Calculated properties

According to DFT (PBEsol), monoclinic ZnHgV$_{2}$O$_{7}$ in No. 5 (33% unlike-species pairs, C2 ordering) has a volume of 13.5 Å³ per atom. At the hybrid DFT (HSE06) level, hexagonal Fe$_{3}$Sn in No. 194 (-0.5% equibiaxial strain in (10-10)) (remark: doubtful) shows a volume of 14.7 Å³ per atom. Experiment gives unstrained Fe3Sn (P63/mmc) a volume of 13.98 Å³/atom (diffraction). According to LAK, hexagonal PtAu$_{15}$ in No. 187 has a volume of 19.1 Å³ per atom. According to PET-OMAD-S (machine-learned potential), AlV4Mo5 in P4/mmm has a volume of 14.2 Å³ per atom.